Simulation summary

* Al2SeS (space group P-6m2), Zn substituting for Al (next to 1 Al and 3 S), 1 in 16: DFT-LDA calculated gap between filled and empty levels 0.000 eV
* SnSi4C2Ge3 (space group #8), Bi on the Ge site (Bi_{Ge}) (site 3 of 3), 1/9 substitution: r2SCAN+D3(BJ)-ATM (remark: doubtful: it includes the strain energy of another functional's geometry) substitution energy 1.82 eV
* BaPtSi3 (space group I4mm), Cs substituting for Ba, 1 in 5: r2SCAN meta-GGA lattice constant a 4.430 Å, lattice constant c 10.15 Å, mean distance from the doped site to its 17 nearest neighbours 3.412 Å, change in volume per atom 1.065 %
* C49 TiSi2 (space group Cmcm): DFT (PBE) (remark: doubtful: it includes the strain energy of another functional's geometry) formation energy -0.56 eV per atom; vs experiment: TiSi2 (Fddd): formation enthalpy -42.9 kcal/mol (298 K)
* SnSSe, neutral missing Se atom (v_{Se}) in a sheet, 36-atom supercell, referenced to the pure elements: DFT (PBEsol) (remark: doubtful: it includes the strain energy of another functional's geometry) formation energy 1.62 eV
* hexagonal gadolinium oxide (space group #164), (0001) face, 6.0-Å-thick slab: DFT (PBE) magnetic moment 2.80 μB per atom
* ordered Si0.5Ge0.5 (space group #40), (010) face, slab thickness 11.1 Å, H-passivated: PBE0@PBE calculated band gap 2.38 eV; vs experiment: Si0.5Ge0.5 (alloy, amorphous): optical gap 1.43 eV (film, hydrogenated a-Si,Ge:H, about 50 at.% Ge, magnetron sputtered, Tauc plot)
* In2Ga2SbP3 (space group #35): PW91 (remark: doubtful: the gap is so narrow that the bands may be crossed or inverted) calculated band gap 0.12 eV
* Ni3Sn4 (space group #12): DFT (PBEsol) volume 17.4 Å³ per atom; vs experiment: volume 17.86 Å³/atom (diffraction)
* B33 ZrNi (space group Cmcm), (010) surface, 19.7 Å film: DFT (PBEsol) work function 3.66 eV
* CoNi3Si8 (space group #47), As on the Si site (As_{Si}) (next to 2 Co, 2 Ni and 6 Si), 6.25% As-doped: BLYP density of states within about 0.4 eV of the Fermi level 0.230 states/eV per atom
* SnSi2 (space group #156), (11-20) face, slab thickness 4.1 Å, H-passivated: DFT (PBEsol) distance between the film's outermost nuclei other than H 2.219 Å, shortest distance between two atoms other than H 2.343 Å
* ScGa2AlN4 (space group #111), Sn on the Al site (Sn_{Al}), 1/4 substitution: HSE06 hybrid DFT (remark: doubtful: the moment doesn't fit the electron count, so bands are partly filled on this k-mesh) calculated widest gap near the Fermi level 2.828 eV, calculated gap between filled and empty levels 0.000 eV, net spin moment of the cell 0.750 μB, largest spin moment on one atom 0.071 μB
* Mo4AlS8 (space group #119): r2SCAN meta-GGA density of states within about 0.4 eV of the Fermi level 0.438 states/eV per atom, spin polarisation near the Fermi level -29.34 %, largest spin moment on one atom 0.225 μB
* CdInAlO4 (space group #160), (11-20) face, 5.0-Å-thick slab: PBE+D3 electron affinity 4.66 eV
* ordered Pt2Ge0.5Si0.5 (space group #12), (010) face, 6.0-Å-thick slab: DFT (PBE) work function 4.93 eV
* HfSnO4 (space group #65), (100) face, 16.9-Å-thick slab: HSE06@PBE ionization energy 8.59 eV
* Mo2SSe2Te (space group #156), Bi on the Te site (Bi_{Te}), +1.6% (0001) epitaxial strain, dopant fraction 1/4: PBE+D3(BJ) lattice constant a 3.349 Å, lattice constant c 12.76 Å, mean distance from the doped site to its 3 nearest neighbours 2.874 Å, change in volume per atom 0.335 %
* SnSiGe2 (space group R3m), Bi substituting for Sn, under +3% of biaxial strain in the (0001) plane ({111} on the underlying cubic axes), 1 in 7: DFT-LDA density of states within about 0.4 eV of the Fermi level 0.144 states/eV per atom
* InGa3S4 (space group Pm): DFT (PBEsol) formation energy -0.57 eV per atom
* La4Al3GaO12 (space group #148): PBE+D3 (remark: doubtful: it includes the strain energy of another functional's geometry) formation energy -3.16 eV per atom
* Ge2SiC (space group P3m1): DFT (PBEsol) lattice constant a 3.533 Å, lattice constant c 5.984 Å
* MgZn2O3 (space group #164), +3% biaxial epitaxial strain on (0001), i.e. {111} referred to the cubic parent cell: PBE+D3(BJ) calculated widest gap near the Fermi level 1.614 eV, calculated gap between filled and empty levels 1.614 eV; vs experiment: MgZn2O3 (alloy, P63mc): band gap 3.99 eV (film, optical transmission)
* AgCuAl2 (space group #187): DFT (PBEsol) bulk modulus 115 GPa
* wurtzite aluminum phosphide, (10-10) face, 13.3-Å-thick slab: HSE06@PBE ionization energy 6.14 eV
* TiTa (space group #65), (010) face, 13.7-Å-thick slab: RPBE density of states within about 0.2 eV of the Fermi level 1.713 states/eV per atom
* In3PSb2 (space group #156), S on the Sb site (S_{Sb}) (site 1 of 2), 1/8 substitution: r2SCAN+D4+SOC substitution energy -0.41 eV
* SnGe4Si (space group #156), (11-20) face, slab thickness 8.2 Å, H-passivated: DFT (PBE) electron affinity 3.70 eV
* α-alane (aluminum hydride), Sn on the Al site (Sn_{Al}), -1.6% (0001) epitaxial strain, dopant fraction 1/16: DFT (PBE) calculated widest gap near the Fermi level 1.477 eV, calculated gap between filled and empty levels 0.000 eV; vs experiment: undoped AlH3 (R-3c): optical gap 3.72 eV (powder, UV-vis diffuse reflectance absorption edge)
* rock-salt tin telluride, (001) face, 9.4-Å-thick slab: HSE06 hybrid DFT calculated band gap 0.58 eV; vs experiment: bulk SnTe (Fm-3m): band gap 0.3 eV (0 K)
* ε-TiH2 (space group I4/mmm), under +1.6% of biaxial strain in the (001) plane: r2SCAN meta-GGA (remark: doubtful: the average over energy may be far from the value at the Fermi level itself, and can even change the other way) density of states within about 0.4 eV of the Fermi level 0.300 states/eV per atom
* AgAuO (space group Cmme), neutral Au-on-Ag antisite, 24-atom cell, from the pure elements: RPBE (remark: doubtful: it includes the strain energy of another functional's geometry) formation energy 0.46 eV